First-principles data

crystal, symmetry, case, expt., method, calculated band gap [eV]
Ge3STe2(010) surface, Cm, 4.0 Å slab, -, GGA-PBEsol, 0.68
WMoS2Se2, Pm, "sheet, 2 ML", "WMoS2Se2 (alloy, P63/mmc): optical gap = 1.74 eV (nanostructure, UV-Vis absorbance)", r2SCAN+D3(BJ), 1.39